Within PBE, Cs$_{2}$LiAlI$_{6}$ (space group P4/mmm) (remark: doubtful: the gap is so narrow that the bands may be crossed or inverted) is found to have a theoretical electronic band gap of 0.1 eV.
Within PBE, NiAs-type BaO (space group P63/mmc) (+1% biaxial strain in the (0001) plane) is found to have a strain energy per atom of 1.726 meV atom⁻¹ and a mean biaxial stress (tension positive) of 1.509 GPa.
In the lab, AgNbO3 (Pbcm) shows a volume of 12.15 Å³/atom (292 K, diffraction). AgNbO$_{3}$ (space group R3c) was studied in r2SCAN, where its average volume per atom equals 12 Å3/atom.
Ge$_{2}$VBiS$_{5}$ (space group P3m1) (at 6 GPa) was studied in rVV10, where its dilatation ΔV/V equals -9.059 %.